First-principles data

Task: estimate the DFT-HSE06 result for GdY2Sc2ZrO12 (Cm).
Answer: theoretical energy gap 5.09 eV

Q: What does r2SCAN+rVV10 give for Cs2SnGeS4 (P21/c)?
A: The theoretical energy gap is 2.84 eV.

Task: estimate the DFT-HSE06 result for In4AsP3 (Pmn21).
Answer: theoretical energy gap 1.22 eV

Task: estimate the DFT-r2SCAN result for Mo2CoAs3 (P63/mmc).
Answer: theoretical energy gap 0.00 eV

Task: estimate the DFT-r2SCAN result for CaPtGe2Te6 (R-3m).
Answer: theoretical energy gap 0.00 eV

Task: estimate the r2SCANh result for AgMg23W7ReO48 (P1).
Answer: theoretical energy gap 2.47 eV

Q: What does DFT-HSE06 give for Ba3ZnO4 (R-3c)?
A: The theoretical energy gap is 3.48 eV.

Q: What does HSE06 with spin-orbit coupling give for Li2SnGeS4 (Cm)?
A: The theoretical energy gap is 2.67 eV.

Q: What does DFT-HSE06 give for TlAgV2O4(PO4)2 (P-1)?
A: The theoretical energy gap is 2.29 eV.

Task: estimate the DFT-HSE06 result for CaTa2O5(OH)2 (Amm2).
Answer: theoretical energy gap 3.93 eV

Q: What does DFT-HSE06 give for LaYI4Br2 (C2)?
A: The theoretical energy gap is 4.38 eV.

As measured, Sr3V2O8 (R-3m) has a band gap of 3.45 eV (powder, 295 K, UV-visible diffuse reflectance).
Task: estimate the DFT-HSE06 result for Sr3V2O8 (R-3c).
Answer: theoretical energy gap 5.28 eV